Calculated properties

compound; symmetry; lab value; theory; remark; V/N [A^3/atom]
cubic Cl3FNa4; Pm-3m, cubic; -; optB88-vdW; -; 20.4
monoclinic yttrium chloride YCl3; C2/m, monoclinic; volume 31.05 Å³/atom (diffraction); PET-OMat-S+D3(BJ) (machine-learned potential); -; 30.0
B2Te5; I4/m; -; r2SCAN; -; 27.5
monoclinic C3GeSi4Sn2; Cm, monoclinic; -; MACE-MPA-0 (machine-learned potential); doubtful: it relaxed to a cell whose proportions differ from the given one's by over 8%; 16.1
monoclinic GeNi3PtSi3; Pm, monoclinic; -; PET-OMat-S (machine-learned potential); -; 13.3
GeSe2; P-3m1; -; PBE+D3(BJ); -; 22.2
hcp Ir; P63/mmc; Ir (Fm-3m): volume 14.15 Å³/atom (diffraction); PBE; -; 14.6
monoclinic As2In4NSb; Pm, monoclinic; -; LDA; -; 25.4
t-LaNbO4; -; LaNbO4 (C2/c): volume 13.95 Å³/atom (diffraction); PBEsol; -; 13.8
Mg4SeSTe2; Pm; -; PBEsol; -; 28.4
CsCl-type RhY; -; volume 19.77 Å³/atom (diffraction); PBEsol; -; 19.4
orthorhombic Co4SiV; Pmc21, orthorhombic; -; PBEsol; -; 10.5
monoclinic Co3Ge2Mo3Si2; Pm, monoclinic; -; r²SCAN+rVV10; -; 13.8
orthorhombic Ge2O5Zn; Cmcm, orthorhombic; -; PBE; -; 11.2
titanium nitride TiN; -; volume 9.49 Å³/atom (diffraction); PET-MAD-S 1.6 (machine-learned potential); -; 9.5
cubic H2Ti; -; volume 7.42 Å³/atom (diffraction); MACE-MPA-0 (machine-learned potential); -; 7.1
cubic As3In4P; P-43m, cubic; -; PBE; -; 28.6
Fe2SnSi; P-6m2; -; PBEsol; -; 14.9
Heusler AlCo2Ti; Fm-3m, cubic; -; EAM (force field); -; 13.8
NaCl-type BaTe; -; volume 42.62 Å³/atom (diffraction); PBE+D3; -; 43.0
orthorhombic MoPt intermetallic; Pmma, orthorhombic; -; PET-MAD-S 1.6 (machine-learned potential); -; 15.1
trigonal cadmium mercury selenide CdHgSe2; P3m1, trigonal; -; MACE-MPA-0 (machine-learned potential); -; 30.7
Ag; Fm-3m; volume 16.87 Å³/atom (diffraction); PBEsol; -; 16.6
monoclinic TaNbAl6 intermetallic; C2/m, monoclinic; -; PET-OMat-S (machine-learned potential); -; 16.0